Computed values

Q: What does HSE06 give for MgSnC2N4 (space group R-3m)?
A: The theoretical lowest direct bandgap is 2.911 eV and the orientationally averaged effective hole mass (harmonic average) is 3.345 m_e.

Task: estimate the HSE06+D3 result for C₁₂H₉NOS₂ (space group P2₁/c) (at 1 GPa).
Answer: volume per atom 10 Å³/atom
As measured, C12H9NOS2 (P21/c) at ambient pressure has a volume of 11.04 Å³/atom (100 K, diffraction).

Task: estimate the HSE06 result for Ba₆SSe₃Te₂ (space group C2/m) (-0.8% biaxial strain in the (100) plane).
Answer: distance from barium to the furthest atom in its first coordination sphere 3.473 angstrom and strain along the (100) plane normal 0.270 %

Q: What does r²SCAN give for Al₄InAsPSb₃ (space group P1) (P1 order with 80% unlike pairs)?
A: The average electron effective mass is 0.31 m_e.